| Formula | Space group | Case | experimental value | Functional | Remark | Result |
|---|---|---|---|---|---|---|
| Sn4GeS4Se6 | P3m1 | - | - | HSE06+D3(BJ) | - | theoretical maximum bandgap in the neighbourhood of the Fermi energy 0.696 eV; theoretical ε(lowest unoccupied) − ε(highest occupied) 0.696 eV |
| YFeIrSi2 | I-4m2 | (100) surface plane, film thickness 8.0 Å | - | r2SCAN meta-GGA | - | magnetic moment 0.36 μ_B/atom |
| Co7Ni2Cu | P3m1 | Mn-on-Co substitution (MnCo) (site 5 of 7), Mn doping level: 14.3% | - | OFR2 | - | mean density of states in a window of roughly ±0.4 eV centred on E_F 0.976 states/eV per atom; DOS spin polarization near E_F -35.91 %; total spin moment per cell 10.75 μ_B; largest single-site spin moment (m_max) 1.697 μ_B |
| TlAlI4 | P21/c | - | - | HSE06 hybrid DFT | - | theoretical maximum bandgap in the neighbourhood of the Fermi energy 4.427 eV; theoretical ε(lowest unoccupied) − ε(highest occupied) 4.427 eV |
| YAgCu | I4mm | Ca substituting for Y, 1 in 9 | - | r2SCAN meta-GGA | - | lattice parameter along the a axis 3.576 Å; c lattice constant 9.123 Å; mean distance between the dopant and its 10 nearest neighbours 3.009 Å; ΔV_atom/V_atom 0.231 % |
| MgLaNi2P2 | P-3m1 | - | - | PET-OMat-S (machine-learned potential) | - | lowest zone-centre optic mode frequency (negative when imaginary) 117.1 cm⁻¹ |
| U4Si2Ge2O15N | P1 | - | - | DFT (PBEsol) | - | lattice parameter along the a axis 6.509 Å; b-axis lattice constant 6.534 Å; c lattice constant 7.087 Å |
| tin monoselenide | P21/m | isolated sheet, 1L | SnSe (orthorhombic (GeS-type, Pnma)): electron affinity = 4.03 eV ((100) face, photoemission plus optical absorption) | EV93 | doubtful: the cells may differ in a second way, such as a distortion that only some of them made, so their differences needn't come from the stated change | electron affinity 2.63 eV |